According to r²SCAN, Rh$_2$Sb [Pnma] has a V/N of 16.1 A^3/atom. Experimentally, it has a volume of 15.89 Å³/atom (diffraction). At the N12 level, a neutral Si-on-Cu antisite in Cu2HgSiSe4 [I-42m] (32-atom cell, from the pure elements) (remark: doubtful: it includes the strain energy of another functional's geometry) shows an E$_f$ of 2.14 eV. According to r2SCAN+rVV10, a Pb dopant on a vanadium site in scheelite scandium orthovanadate (substitution level 1/4) has a net spin magnetization integrated over the cell of 1 μ_B and a highest spin magnetic moment among all atomic sites of 0.215 μ_B. At the SevenNet-l3i5 (machine-learned potential) level, the (100) surface plane of V$_4$Pd [Fmmm] (slab thickness = 9.2 Å) shows a surface energy per unit area of 2.40 J m-2. At the LDA level, CaMgPt$_2$Al$_2$ [P-3m1] shows a computed bandgap energy of 0.00 eV. At the r2SCAN+SOC level, Cd substituting for Sn in PtPd9Sn2 [P4/mmm] (1 in 4) (remark: doubtful: it includes the strain energy of another functional's geometry) shows a substitutional energy of 0.59 eV. At the PBEsol level, Tl$_2$MnCl$_6$ [Fm-3m] shows a V/N of 24.3 A^3/atom. According to HSE06, Cs$_2$BiCl$_5$ [I4mm] has an a of 8.101 Å and a c lattice constant of 9.449 Å. According to PBEsol, Al substituting for Ag in α-AgGaO2 [R-3m] (1 in 7) has a computed widest band gap in the vicinity of the Fermi level of 0.393 eV and a computed E$_{LUMO}$ − E$_{HOMO}$ of 0.393 eV. In experiments on undoped AgGaO2 (α, delafossite, R-3m), the band gap is 2.38 eV. According to r2SCAN+rVV10, a Zn dopant on a Pd site in Ca$_4$PdAg [P4/mcc] (substitution level 1/4) has a substitutional energy of 1.05 eV. At the r²SCAN level, the (311) surface plane of Cu3Au-type TiIr$_3$ (slab thickness = 6.9 Å) shows a density of electronic states g(E) within roughly 0.2 eV on either side of the Fermi level of 0.892 states/eV per atom. At the vdW-DF3-opt1 level, Sc$_7$BiTe$_2$Se$_2$ [P1] (middle pair) shows a density of electronic states g(E) within roughly 0.4 eV on either side of the Fermi level of 0.918 states/eV per atom. At the vdW-DF-cx level, a P dopant on a Se site (site 1 of 4) in HfSn$_3$Se$_8$ [P-1] (substitution level 1/16) (remark: doubtful: it includes the strain energy of another functional's geometry) shows a substitutional energy of 1.92 eV. According to r²SCAN, a (100) film of Mg3Pt7 (about 14 Å thick ({110} on the underlying cubic axes), with Zn for the outermost Mg) has a work function φ of 4.99 eV. According to r²SCAN, the (001) surface plane of Ta$_{10}$W [C2/m] (slab thickness = 18.5 Å) has a work function φ of 3.91 eV. At the PBEsol+D3(BJ) level, chalcopyrite magnesium silicon diphosphide [I-42d] shows a V/N of 20.4 A^3/atom. In experiments on MgSiP2 (I-42d), the volume is 20.65 Å³/atom (diffraction). At the r²SCAN level, the (100) surface plane of Au$_3$AgIn$_5$ [I-4m2] (slab thickness = 9.2 Å) shows a work function φ of 4.26 eV. According to PBEsol+DMFT, the (001) surface of NiCr2S4 [C2/m] (10.3 Å film) has a long-time d-shell moment in the paramagnet (maximum over sites) of 2.325 μ_B and a largest instantaneous d-shell moment m$_{inst}$ of 2.803 μ_B. At the HISS level, the (100) surface of Mg2HgZn2Te5 [Imm2] (4.4 Å film) shows an EA of 2.97 eV. At the r²SCAN level, a neutral Ag-on-Mg antisite in MgAg5Zn2 [I4/mcm] (32-atom cell, from the pure elements) (remark: doubtful) shows an E$_f$ of 0.42 eV. At the r²SCAN level, Ti2RuRh [Fm-3m] shows an a of 6.150 Å, a theoretical density of 8.557 g/cc, an average nearest-neighbor distance ⟨d$_{NN}$⟩ of 2.663 Å and a minimum nearest-neighbour distance of 2.663 Å. At the r²SCAN level, the (10-10) surface plane of Ni$_5$Al [P-62m] (slab thickness = 7.4 Å) shows a surface energy per unit area of 2.55 J m-2. According to PBEsol, the (10-10) surface of LaScPt2Ge2 [P-3m1] (7.6 Å film) has a surface energy per unit area of 1.80 J m-2. According to vdW-DF2, the (010) surface plane of RuIrO$_4$ [Cmmm] (slab thickness = 12.6 Å) (remark: doubtful: it includes the strain energy of another functional's geometry) has a surface energy per unit area of 1.37 J m-2.